| crystal | symmetry | case | functional | remark | result | expt. |
|---|---|---|---|---|---|---|
| Sr₂Sb₂O₂Se₃ | C2/m | - | HSE06 | - | theoretical bandgap 1.11 eV | Sr2Sb2O2Se3 (P21/c): band gap 1.72 eV (powder, diffuse reflectance) |
| Bi₂SeI | R3̄m | - | rev-vdW-DF2 | - | density 7.36 g cm⁻³; energy relative to the most stable decomposition products 20 meV atom⁻¹; total density of states (TDOS) at EF 0.05 per eV per atom | - |
| Bi₇BaTe₂ | R3̄m | - | r2SCAN+rVV10 | - | density 8.65 g cm⁻³; energy relative to the most stable decomposition products 139 meV atom⁻¹; atomization energy per atom 2.84 eV per atom; total density of states (TDOS) at EF 0.54 per eV per atom | - |
| H5IO3 | Pc | - | r2SCAN+D4 | - | density 2.68 g cm⁻³; energy relative to the most stable decomposition products 41 meV atom⁻¹ | - |
| Zn3Al4Zr3N10 | R3m | - | r²SCAN | - | formation enthalpy -1.29 eV per atom | - |
| In₄Ge₅Se₄Br₂ | R3̄m | element: Ge | r²SCAN | - | average screening contribution to the Ge 3d5/2 shift 0.27 eV | - |
| Ag₃TeS₃I | R3m | - | r2SCAN+rVV10 with independent particles and HSE06's gap, where absorption reaches 1 per μm | by direct transitions alone, 0.23 eV above the indirect gap | optical absorption edge taken at α = 1 μm⁻¹ 2.09 eV | - |
| SnSb2Te4 | R-3m | - | optB86b-vdW | - | theoretical bandgap 0.05 eV | - |
| Ti₂O₃F | P4/mmm | - | r2SCAN+rVV10 | - | smallest principal plasma frequency ħω_p 1.84 eV; α_sol (flat surface) 54 %; plasmonic FOM (−Re ε/Im ε) at 633 nm 0.00; R at 633 nm 53 %; ΔR between polarizations at 633 nm 46 points | - |
| BiCa₂TlS₄ | Cmmm | pair: Bi Tl | PET-MAD, in a cluster expansion on structures that the potential relaxed and DFT didn't | - | order–disorder transition temperature from an MLIP-based cluster expansion 2591 K; temperature of complete disorder from a cluster expansion fitted to a machine-learned potential 2760 K; fraction of antisite defects at 1000 K (ML potential cluster expansion) 0.0 %; ordering energy from an MLIP-based cluster expansion 43 meV atom⁻¹ | - |
| SrBa₂O₂ | P3̄m1 | - | r²SCAN | - | density 5.04 g cm⁻³; energy relative to the most stable decomposition products 159 meV atom⁻¹; atomization energy per atom 4.46 eV per atom; total density of states (TDOS) at EF 0.56 per eV per atom | - |
| rhombohedral KAsF6 | R-3 | - | r²SCAN | - | ε_inf 1.85; lowest optical phonon frequency at Γ 68 cm-1; top of the phonon spectrum at Γ with the LO–TO correction applied 723 cm-1 | - |
| ScTlSe₂ | P3̄m1 | - | HSE06 | - | theoretical min. direct gap 2.18 eV | - |
| Pa₂AsP | R3̄m | - | r²SCAN | - | magnetization M 0.00 μB per atom | - |
| In3TaF6 | P-1 | - | r²SCAN | - | magnetization M 0.00 μB per atom | - |
| RhSb | P6₃/mmc | - | r²SCAN | - | formation enthalpy -0.52 eV per atom | - |
| Ag2CuSbTe4 | I-42m | - | r²SCAN | - | formation enthalpy -0.05 eV per atom | - |
| Li₂Br₃O₄Cl | P1̄ | - | r2SCAN+rVV10 | - | density 3.29 g cm⁻³; energy relative to the most stable decomposition products 178 meV atom⁻¹; atomization energy per atom 2.66 eV per atom | - |
| Y3Mg3N5 | R3m | - | r²SCAN | - | average volume per atom 13.7 A^3/atom | - |
| Cu₂Pt₄IrRh₂ | Immm | wavelength: 633, thickness: 10 | PBEsol, from the optical spectrum | - | free-carrier plasma frequency ωp 4.75 eV | - |
| stannite Cu2CdGeSe4 | I-42m | - | r2SCAN+rVV10 | - | theoretical bandgap 0.17 eV | band gap 1.2 eV (α, stannite type) |
| AlCuSi₂As₄ | I4̄ | - | r²SCAN | - | conduction-band density of states effective mass 0.70 m0; m*e along the lightest axis 0.32 m0; largest principal value of the conduction-band effective mass tensor 0.52 m0; energy separation to the next conduction band at the CBM 0.35 eV; hole density-of-states effective mass 0.64 m0; lowest hole effective mass in any crystal direction 0.38 m0 | - |
| Pt₂K₂B | Fd3̄m | wavelength: 633, thickness: 10 | PBEsol | - | smallest principal plasma frequency ħω_p 3.21 eV; median-to-maximum ratio of the plasma frequencies along the three principal axes 1; R at 633 nm 55 %; plasmonic FOM (−Re ε/Im ε) at 633 nm 0.58; L* value 74; a* 4 | - |
| orthorhombic BaI₂ | - | - | r2SCAN+rVV10 | - | density 5.19 g cm⁻³; atomization energy per atom 3.81 eV per atom | density 5.15 g/cm³ (printed as specific gravity), cohesive energy 237 kcal/mol |
| vacancy-ordered double perovskite Cs₂TeCl₆ | - | - | the Bethe-Salpeter equation (on r2SCAN's bands) | - | S1 exciton binding energy (BSE) 0.844 eV; E(first bright exciton) − E(S1) 0.000 meV; total oscillator strength of the lowest bright exciton 1.40 per nm³; ΔEST 1052.7 meV | - |
| LiHoCu2Cl6 | Pmn21 | - | r²SCAN | 4f levels left out | theoretical bandgap 3.12 eV | - |
| Th2C | Fd-3m | - | r2SCAN, from the optical spectrum | - | free-carrier plasma frequency ωp 3.48 eV | - |
| β-GaO₂H | - | - | r2SCAN+D4 | - | potential well depth ΔE of the polar state 13.9 meV atom⁻¹; polarization switching barrier 13.9 meV atom⁻¹ | - |
| Cs3AuHg | R3c | - | r²SCAN | - | average volume per atom 59.2 A^3/atom | - |
| wolframite-type MoMgO₄ | - | - | r2SCAN with independent particles and HSE06's gap, at 589 nm | - | Δn at 589 nm (for hν < direct Eg) 0.183; refractive index at 589 nm (for photon energies below the direct gap) 2.32 | - |
| RuLa₂I₂ | P3̄m1 | - | r2SCAN+rVV10 | - | average volume per atom 34.5 A^3/atom | - |
| MoTiHf | P3m1 | - | PBEsol | - | logarithmically averaged phonon energy ħω_log 12.1 meV; London magnetic penetration depth of the defect-free crystal 64 nm; superconducting coherence length in the clean limit 57 nm; superconducting gap anisotropy on the Fermi surface 47 %; twice the first moment of the Eliashberg function α²F(ω) 188 meV²; depairing current density Jd of the defect-free crystal 44 MA/cm² | - |